We ran HSE06@PBE on the (11-20) surface of Zn2SSe (R3m) (5.8 Å film) and found that its calculated energy gap is 3.15 eV.
When HfN (P6$_{3}$/mmc, #194) is calculated with WC (remark: doubtful), the avg. Fermi velocity v$_{F}$ is 6.533 10⁵ m/s.
We ran HSE06@PBE on SnS (010) (Pnma, #62) (6.0-Å-thick slab) and found that its electron affinity (EA) is 4.08 eV. In the lab, SnS (Pnma) shows an electron affinity of 3.65 eV (single crystal, 300 K, XPS and IPES).
When Si$_{3}$C (11$\bar{2}$0) (P3m1, #156) (10.1-Å-thick slab) is calculated with DFT (PBEsol), the calculated energy gap is 0.00 eV.
When Ti2Ga (P63/mmc) is calculated with DFT (PBEsol), the volume is 15.6 A^3/atom. Measurements on it find a volume of 16.15 Å³/atom (diffraction).
We ran HSE06@PBE on w-AlN (10$\bar{1}$0) (8.1-Å-thick slab) and found that its calculated energy gap is 3.79 eV. When bulk AlN (wurtzite, P63mc) is measured, the band gap is 6.2 eV (298 K).
When In (10$\bar{1}$0) (P6$_{3}$/mmc, #194) (8.6-Å-thick slab) is calculated with optB88-vdW, the work function φ is 4.06 eV. Experiment gives In (I4/mmm) a work function of 4.12 eV.
We ran HSEsol on the (11-20) surface of NaYbS2 (R-3m) (5.9 Å film) (remark: 4f levels left out) and found that its calculated min. direct gap is 2.741 eV.